- As2Cr3O2Pb2 (space group I-4m2), (001) biaxial strain, ε = -3%: GGA-PBEsol cell parameter a 3.797 Å, lattice parameter c 20.93 Å, mass density 8.276 g/cc, average nearest-neighbor distance ⟨dNN⟩ 2.296 Å, d_min(Pb–first shell) 2.534 Å, distance from Pb to its farthest first-shell neighbor 3.021 Å
- Ce2HfN2S2 (space group I4/mmm): GGA-PBEsol cell parameter a 4.172 Å, lattice parameter c 14.10 Å, mass density 7.455 g/cc, average nearest-neighbor distance ⟨dNN⟩ 2.380 Å
- Y2C3N6 (space group C2/m), +2.4% biaxial strain in the (001) plane: r2SCAN meta-GGA cell parameter a 14.64 Å, lattice parameter b 3.865 Å, lattice parameter c 5.191 Å, mass density 3.393 g/cc, average nearest-neighbor distance ⟨dNN⟩ 1.427 Å, d_min(C–first shell) 1.214 Å
- C5H3I2N (space group Fmm2), uniaxial [100] strain of +0.75%: HSE06+D3 cell parameter a 7.052 Å, lattice parameter b 17.25 Å, lattice parameter c 6.219 Å, mass density 2.905 g/cc, average nearest-neighbor distance ⟨dNN⟩ 1.332 Å, d_min(C–first shell) 1.080 Å [expt.: C5H3I2N (Fmm2): a = 6.804, b = 17.011, c = 6.196 Å (148 K, diffraction, on the paper's own axes)]